First-principles data

| Crystal | Symmetry | Case | Functional | Remark | Result | experiment |
|---|---|---|---|---|---|---|
| MgMnSe2 | P4/mmm | at 2.5 GPa | DFT-PBEsol | not the ground state | volume per atom 19 Å3/atom | - |
| monoclinic CdSn5Te6 | #12 | +3% biaxial strain parallel to (001), zero out-of-plane strain | DFT (r2SCAN) | - | strain-induced change in total energy 16.36 meV atom⁻¹; mean in-plane normal stress in the tension-positive convention 2.638 GPa | - |
| cubic LuNi7O12 | #204 | - | DFT (r2SCAN) | - | lattice parameter a 7.137 Å; ρ_calc 7.104 g/cm3; average nearest-neighbour interatomic distance 1.901 Å | - |
| hexagonal ScAuAl | #190 | (10-10) plane strained biaxially by -1.6% | DFT-PBEsol | - | ρ_calc 8.363 g/cm3; average nearest-neighbour interatomic distance 2.677 Å; strain along the (10-10) plane normal 1.492 % | - |
| hexagonal Ba2In | #189 | - | WC | - | volume per atom 43 Å3/atom | - |
| trigonal CoAgAl | #156 | - | PBEsol+SOC | - | calculated energy gap 0.0 eV | - |
| tetragonal HfMnSb | #129 | in the TiMnSb lattice | WC | - | density of electronic states g(E) within roughly 0.2 eV on either side of the Fermi level 0.610 states/eV per atom | - |
| tetragonal Sb2O3 | #114 | - | PET-OMat-S+D3(BJ) (machine-learned potential) | - | volume per atom 15 Å3/atom | Sb2O3 (Fd-3m): volume = 17.34 Å³/atom (diffraction) |
| tetragonal Hf2MnFeIr2Al2 | #115 | - | hybrid DFT (HSE06) | doubtful: the run may have ended in a false, metastable or unconverged electronic or spin state | density of electronic states g(E) within roughly 0.2 eV on either side of the Fermi level 0.290 states/eV per atom; spin polarization near E_F -99.96 %; largest on-site spin moment 1.490 Bohr magnetons | - |
| trigonal Mg4S2SeTe | #156 | - | DFT-PBEsol | - | ρ_calc 2.956 g/cm3; average nearest-neighbour interatomic distance 2.514 Å; lattice parameter a 4.205 Å; c lattice constant 13.50 Å; mean distance d_avg of the 4 nearest atoms from the Mg site 2.567 Å | - |
| cubic BeTe | #216 | under +4.5% shear between [110] and [001] | DFT-PBEsol | - | strain-induced change in total energy 7.087 meV atom⁻¹; tangential stress 2.287 GPa | - |
| AlH3 | R-3c | at 5 GPa | WC | - | calculated smallest direct gap 3.058 eV | AlH3 (R-3c) at ambient pressure: optical gap = 3.72 eV (powder, UV-vis diffuse reflectance absorption edge) |
| NaScAsH | P63mc | on the lattice of NaAlAsH | DFT (r2SCAN) | - | K_0 50 GPa | - |
| rhombohedral NaNCO | #160 | +2.4% biaxial strain parallel to (0001), zero out-of-plane strain | DFT-PBEsol | without LO-TO splitting | highest Γ-point phonon frequency 2253 1/cm | - |
| tetragonal ScMnAsO | #129 | UUDD spin arrangement | DFT (LDA) | - | largest on-site spin moment 1.800 Bohr magnetons | - |
| hexagonal CaPt6B2 | #191 | - | PBEsol+SOC | - | volume per atom 16 Å3/atom | - |
| hexagonal PdS | #194 | (0001) plane strained biaxially by -2% | DFT (LDA) | without LO-TO splitting | highest Γ-point phonon frequency 247 1/cm | unstrained PdS (tetragonal PdS, P42/m): highest zone-centre phonon = 400.1 cm⁻¹ (ceramic, 10 K, Raman scattering) |
| monoclinic CrWNi10 | #8 | - | hybrid DFT (HSE06) | - | calculated energy gap 0.0 eV | - |
| tetragonal Ti4RuPt | #123 | - | WC | - | density of electronic states g(E) within roughly 0.2 eV on either side of the Fermi level 0.656 states/eV per atom | - |
| MgCd2ZnSe4 | P-42m | - | DFT (r2SCAN) | - | volume per atom 26 Å3/atom | - |
| CuCoSnS4 | Imma | - | DFT (r2SCAN) | - | lattice parameter a 7.002 Å; b 7.135 Å; c lattice constant 9.989 Å; ρ_calc 4.917 g/cm3; average nearest-neighbour interatomic distance 2.335 Å | - |
| orthorhombic TiB | #62 | - | rVV10 | - | volume per atom 11 Å3/atom | volume = 10.67 Å³/atom (diffraction) |
| monoclinic Cd2HgZnSe4 | #6 | - | MACE-MPA-0 (machine-learned potential) | - | Hill shear modulus 15.09 GPa; Young's modulus (Voigt–Reuss–Hill average) 40.53 GPa; isotropic Poisson ratio (VRH) 0.343; isotropic aggregate V_P 3.288 km s⁻¹; polycrystalline shear wave velocity 1.607 km s⁻¹; Θ_D (elastic) 175.6 K | - |
| rhombohedral Mg4NiPd2Ag | #166 | - | DFT (r2SCAN) | - | volume per atom 16 Å3/atom | - |
| monoclinic NbW4Mo2 | #8 | (001) plane strained biaxially by +1.5% | DFT (r2SCAN) | - | lattice parameter a 18.59 Å; b 4.567 Å; c lattice constant 2.720 Å; ρ_calc 14.76 g/cm3; average nearest-neighbour interatomic distance 2.720 Å; distance from tungsten to the closest atom in its first coordination shell 2.720 Å | - |
| In4AlP4Sb | Imm2 | +3% biaxial strain in the (001) plane, other dimensions held | DFT-PBEsol | doubtful: the gap is so narrow that the bands may be crossed or inverted | calculated energy gap 0.1 eV | - |
| tetragonal CoB | #141 | (001) plane strained biaxially by -1% | DFT-PBEsol | - | strain-induced change in total energy 2.353 meV atom⁻¹; mean in-plane normal stress in the tension-positive convention -5.217 GPa | - |
| hexagonal CsBrF2 | #194 | - | DFT-PBEsol | - | volume per atom 31 Å3/atom | - |
| monoclinic Ni2CuAl | #10 | - | EAM (force field) | doubtful: it relaxed to a cell whose proportions differ from the given one's by over 8% | frequency of the lowest Γ-point optical mode (negative values denote imaginary frequencies) 95.14 1/cm | - |
| hexagonal WTiS2Se2 | #187 | (0001) plane strained biaxially by +2.4% | rev-vdW-DF2 | - | strain-induced change in total energy 13.98 meV atom⁻¹; mean in-plane normal stress in the tension-positive convention 4.607 GPa | - |
| Li10SiP2S12 | P42mc | - | HSE12s | - | calculated energy gap 3.6 eV | - |
| CoNiSi | Pnma | - | mTASK | - | density of electronic states g(E) within roughly 0.4 eV on either side of the Fermi level 0.728 states/eV per atom | - |